Calculated properties

When hexagonal Cd2 Mg1 S3 (space group P6$_{3}$mc, hexagonal) is calculated with r2SCANh, the calculated lowest direct band-gap energy E$_{dir}$ is 2.738 eV. We ran DFT (r2SCAN) on A15 Nb$_{3}$In and found that its a-axis length is 5.309 Å, its calculated density is 8.733 g/cm^3, its mean nearest-neighbor separation is 2.733 Å and its average distance from In to its 12 nearest neighbors is 2.968 Å. As measured, it has a = 5.303 Å (A15). We ran DFT (r2SCAN) on tetragonal Ag1 Pt1 (space group P4/mmm, tetragonal) (3 + 3 superlattice) and found that its D(E) averaged from about 0.4 eV below to about 0.4 eV above E$_{F}$ is 0.776 states/eV per atom, its Drude ħω_p (rms average over x, y and z) is 5.962 eV, its basal-plane Drude plasma energy ħω_p is 6.612 eV, its ħω_p,c is 4.382 eV, its ⟨ρλ⟩ (orientational average) is 8.495 10⁻¹⁶ Ω m² and its product of resistivity and electron mean free path in the ab plane is 6.862 10⁻¹⁶ Ω m². We ran PET-OMat-S (machine-learned potential) on cubic Hf1 Zn7 (space group Fm$\bar{3}$m, cubic) and found that its formation energy is -0.01 eV atom⁻¹. When rhombohedral Te4 Zr3 (space group R$\bar{3}$m, rhombohedral) is calculated with hybrid DFT (HSE06), the D(E) averaged from about 0.2 eV below to about 0.2 eV above E$_{F}$ is 0.601 states/eV per atom. When AuIn2 (space group Fm-3m) is calculated with DFT (LDA), the V/N is 22.9 Å³/atom. Measurements on AuIn2 (Fm-3m) find a volume of 22.91 Å³/atom (diffraction). We ran rVV10 on trigonal S7 Sc4 Sn1 (space group P$\bar{3}$m1, trigonal) and found that its lowest zone-center optical phonon frequency (negative if imaginary) is 19.64 cm⁻¹. When cubic Ba2 O6 Sc1 Ti1 (space group Fm$\bar{3}$m, cubic) is calculated with DFT (PBEsol), the formation energy is -3.12 eV atom⁻¹. We ran DFT (PBEsol) on orthorhombic ordered Mg$_{0.5}$Zn$_{0.5}$La$_{2}$N$_{2}$ (space group Cmmm, orthorhombic) and found that its formation energy is -1.05 eV atom⁻¹. We ran DFT (PBEsol) on tetragonal Fe1 Mn4 (space group I4/m, tetragonal) (at 12 GPa) and found that its volume change is -4.973 %. We ran DFT (PBEsol) on tetragonal Al1 B1 O4 Zn1 (space group I$\bar{4}$, tetragonal) (+1.6% biaxial strain in the (001) plane) and found that its V/N is 10.2 Å³/atom. We ran DFT (PBEsol) on rhombohedral Ag1 Au1 La2 (space group R$\bar{3}$m, rhombohedral) and found that its ρλ along the c-axis is 9.405 10⁻¹⁶ Ω m². We ran r2SCAN+rVV10 on tetragonal Al1 Hf1 Zn1 (space group I4mm, tetragonal) and found that its formation energy is -0.24 eV atom⁻¹. When Sn5S4Se (space group I4/mmm) (on the lattice of Pb5S4Se) is calculated with HISS, the calculated band gap E$_{g}$ is 0.36 eV. Experimentally, SnS0.8Se0.2 (alloy, orthorhombic, Pnma) has a smallest direct gap of 1.2 eV (film, UV-Vis transmission). We ran DFT (PBEsol) on CaBi2O6 (space group P-31m) (-1% biaxial strain in the (0001) plane) (remark: without LO-TO splitting) and found that its ω$_{max}$(Γ) is 567 cm⁻¹. When tetragonal Ag1 Au1 In1 Y3 (space group I4/mmm, tetragonal) is calculated with hybrid DFT (HSE06), the calculated band gap E$_{g}$ is 0.00 eV. When monoclinic ordered Si$_{2.5}$Ge$_{1.5}$C (space group Cm, monoclinic) is calculated with DFT (r2SCAN), the D(E) averaged from about 0.2 eV below to about 0.2 eV above E$_{F}$ is 0.064 states/eV per atom. We ran r2SCAN+SOC on BaNi2P2 (space group I4/mmm) (at 3 GPa) and found that its V/N is 17.7 Å³/atom. When orthorhombic ordered ZrMoAl$_{0.75}$Ga$_{0.25}$ (space group Amm2, orthorhombic) is calculated with DFT (PBEsol) (remark: without LO-TO splitting), the ω$_{max}$(Γ) is 366 cm⁻¹. We ran DFT (r2SCAN) on cubic Nb1 Ti1 V1 W1 (space group F$\bar{4}$3m, cubic) (at 3 GPa) and found that its D(E) averaged from about 0.2 eV below to about 0.2 eV above E$_{F}$ is 1.580 states/eV per atom and its average v$_{F}$ is 3.927 10⁵ m/s. We ran DFT (r2SCAN) on orthorhombic Al1 N5 Sc2 Y2 (space group Immm, orthorhombic) and found that its formation energy is -1.78 eV atom⁻¹. When La2NiP2 (space group I4/mmm) is calculated with DFT (r2SCAN), the D(E) averaged from about 0.2 eV below to about 0.2 eV above E$_{F}$ is 0.259 states/eV per atom. When Cr4Ru (space group I4/m) (+1% biaxial strain in the (001) plane) is calculated with MS-PBEl, the D(E) averaged from about 0.2 eV below to about 0.2 eV above E$_{F}$ is 1.094 states/eV per atom, the E(ε) − E(0) is 3.990 meV/atom and the half-trace of the in-plane stress tensor (compression negative) is 5.180 GPa. We ran DFT (r2SCAN) on La2CaAl (space group P4mm) and found that its V/N is 33.2 Å³/atom. We ran HSE06+D3(BJ) on monoclinic S6 Te2 Zr1 (space group C2/m, monoclinic) (-3% biaxial strain in the (001) plane) and found that its calculated lowest direct band-gap energy E$_{dir}$ is 1.140 eV, its E(ε) − E(0) is 11.84 meV/atom and its half-trace of the in-plane stress tensor (compression negative) is -2.930 GPa. We ran DFT (PBEsol) on rhombohedral Al1 Bi2 N5 Sc2 (space group R3m, rhombohedral) and found that its D(E) averaged from about 0.2 eV below to about 0.2 eV above E$_{F}$ is 0.154 states/eV per atom. When tetragonal Ag1 W4 (space group I4/m, tetragonal) is calculated with hybrid DFT (HSE06) (remark: doubtful: the average over energy may be far from the value at the Fermi level itself, and can even change the other way), the D(E) averaged from about 0.2 eV below to about 0.2 eV above E$_{F}$ is 0.554 states/eV per atom. We ran DFT (r2SCAN) on hexagonal Al1 Pt5 (space group P$\bar{6}$2m, hexagonal) (remark: without LO-TO splitting) and found that its ω$_{max}$(Γ) is 209 cm⁻¹. We ran hybrid DFT (HSE06) on tetragonal ordered Ta$_{0.625}$Nb$_{0.375}$ (space group P4/mmm, tetragonal) and found that its calculated band gap E$_{g}$ is 0.00 eV. We ran DFT (r2SCAN) on trigonal Ga4 In2 P3 Sb3 (space group P3m1, trigonal) and found that its formation energy is -0.25 eV atom⁻¹. When RbNa2Sc3Se6 (space group Cm) is calculated with DFT (r2SCAN), the V/N is 25.2 Å³/atom. We ran r2SCAN+D4 on orthorhombic N (space group Immm, orthorhombic) (at 6 GPa) and found that its V/N is 13.3 Å³/atom.